tetragonal BaPbO3 [I4/mcm]
functional: DFT (LDA)
heat of formation: -2.08 eV per atom

WNbMo6 [Amm2]
functional: PET-OMAD-S (machine-learned potential)
heat of formation: -0.04 eV per atom

Y2Se3 [#70]
functional: SOGGA11
heat of formation: -2.00 eV per atom

Pd3Ag2AuO6 [#10]
functional: MACE-MPA-0 (machine-learned potential)
heat of formation: -0.43 eV per atom

Y3Cu2Al [P4/mmm]
functional: SCAN
remark: doubtful: it includes the strain energy of another functional's geometry
heat of formation: -0.35 eV per atom

LiAuTe [#186]
functional: DFT-HSE06
heat of formation: -0.60 eV per atom

KLiGeCl6 [#216]
functional: LDA+SOC
heat of formation: -1.42 eV per atom

Zn2Al [P-3m1]
functional: MACE-MPA-0 (machine-learned potential)
heat of formation: 0.02 eV per atom

Cs2SiS3 [#12]
functional: r2SCAN+D3(BJ)-ATM
remark: doubtful: it includes the strain energy of another functional's geometry
heat of formation: -1.41 eV per atom

ordered Hg0.375Zn0.625S [#156]
functional: r2SCAN+D3(BJ)+SOC
remark: doubtful: it includes the strain energy of another functional's geometry
heat of formation: -0.72 eV per atom

Ta2Al3 [P4/m]
functional: DFT-r2SCAN
heat of formation: -0.29 eV per atom
experiment: Ta2Al3 (phase not stated): formation enthalpy = -94.6 kJ/mol (298 K, Knudsen effusion mass spectrometry)

Hf2PdAu [Fm-3m]
functional: rSCAN
remark: doubtful: it includes the strain energy of another functional's geometry
heat of formation: -0.51 eV per atom

PtSi4C4Sn [#156]
functional: DFT-HSE06
heat of formation: -0.04 eV per atom

TlLiCd3O4 [#8]
functional: DFT (LDA)
remark: doubtful: it includes the strain energy of another functional's geometry
heat of formation: -1.25 eV per atom

Ti2Al [P-62m]
functional: r2SCAN+rVV10
heat of formation: -0.28 eV per atom

Y4Ga2N [I4/mmm]
functional: rVV10
remark: doubtful: it includes the strain energy of another functional's geometry
heat of formation: -0.82 eV per atom

K2GeAs2 [#72]
functional: PBEsol+D3(BJ)
heat of formation: -0.39 eV per atom

LuSbO4 [P21/c]
functional: MACE-MPA-0 (machine-learned potential)
heat of formation: -2.59 eV per atom

ordered Sn0.5GeSi1.5N4 [#166]
functional: DFT (LDA)
heat of formation: -0.73 eV per atom

Ba2HfS2Te2 [#139]
functional: DFT-PBEsol
heat of formation: -1.77 eV per atom

Mg2LaAg [#216]
functional: rev-vdW-DF2
heat of formation: -0.20 eV per atom

Ti6CSb [#148]
functional: r2SCAN+rVV10
heat of formation: -0.49 eV per atom

AgTlS [#187]
functional: MACE-MPA-0 (machine-learned potential)
heat of formation: -0.21 eV per atom
experiment: AgTlS (Pnma): formation enthalpy = -72.91 kJ/mol (298 K, EMF)

Sr2MnSO6 [#225]
functional: DFT-HSE06
remark: not the ground state
heat of formation: -2.01 eV per atom